Simulation summary

rhombohedral HfTaC2 (No. 166), nitrogen atom occupying a carbon lattice site, dopant: N, 7.14% | LDA | a-axis lattice constant: 3.170 angstrom | lattice constant c: 15.59 angstrom | average bond length at the dopant site (6 nearest neighbors): 2.260 angstrom | change in average atomic volume: -0.383 %
monoclinic PtNi3Si4 (No. 6) | PBEsol | mean Pt–neighbor distance (10 nearest neighbors): 2.565 angstrom
monoclinic Sc2GaIn3N6 (No. 12) | LAK (remark: doubtful: it includes the strain energy of another functional's geometry) | mixing enthalpy with respect to R-3m ScInN2 and R-3m GaInN2: 10.88 meV/atom
monoclinic InAlGa2P4 (No. 8), (010) surface plane, 7.9 Å thick film | PBEsol | electron affinity χ: 3.9 eV
HfTaN2 (P-6m2), neutral N vacancy, 36-atom cell, from the pure elements | PBE | ΔEf: 2.9 eV
orthorhombic ordered Ge0.25Si0.75O2 (No. 71) | HSE06@PBE | calculated largest energy gap near the Fermi level: 5.892 eV | calculated energy gap between occupied and unoccupied states: 5.892 eV
CsCl-type LiHg (No. 221) | r2SCAN | a-axis lattice constant: 3.290 angstrom | theoretical density: 9.675 g/cm3 | mean nearest-neighbour distance: 2.849 angstrom | minimum interatomic distance: 2.849 angstrom [experiment: a = 3.287 Å (CsCl type)]
monoclinic SnSSe (No. 11), 2D sheet, 1-layer | HSE03 | electron affinity χ: 5.1 eV
monoclinic Hg3ZnSe2Te2 (No. 8), (010) surface plane, 6.6 Å thick film | r2SCAN+rVV10 | VBM depth below vacuum: 5.3 eV
rhombohedral strontium nitride iodide (No. 166), (11-20) surface plane, 7.9 Å thick film | PBEsol | mean nearest-neighbour distance: 2.640 angstrom | slab thickness between the outermost nuclei: 6.951 angstrom | minimum interatomic distance: 2.372 angstrom
monoclinic Sr3Zn4Sb4 (No. 12), neutral antimony monovacancy (6-fold site), supercell size: 33 atoms | RPBE | average DOS within approximately ±0.4 eV of the Fermi level: 0.299 states/eV per atom
PtPdS4, neutral palladium monovacancy in a sheet, supercell size: 36 atoms | PBEsol | vertical distance between the top and bottom atoms: 3.478 angstrom | mean outward displacement of first-shell atoms from the defect site: -0.157 angstrom | maximum host-atom displacement: 0.615 angstrom
monoclinic PbGeS3 (No. 14), 2D sheet, 2 layers thick | LDA | VBM depth below vacuum: 5.9 eV
Ga3As2Sb (Imm2), (010) surface, 18.5 Å film | HSE06@PBE | electron affinity χ: 3.8 eV
Ga3V3N8 (Pm), neutral H interstitial, 28-atom cell | PBEsol | maximum host-atom displacement: 0.530 angstrom
tetragonal TaSiAs (No. 129), with +1% equibiaxial strain applied parallel to (001) | PBEsol | a-axis lattice constant: 3.516 angstrom | lattice constant c: 7.810 angstrom [experiment: unstrained TaSiAs (P4/nmm): a = 3.499, c = 7.857 Å (diffraction)]